Computed values

r2SCAN predicts that YPtHg [Pnma, no. 62] has a V/N of 21.6 Å^3/atom.

PBE predicts that cubic Laves phase NpFe2 has a V/N of 14.4 Å^3/atom. When it is measured, the volume is 15.19 Å³/atom (diffraction).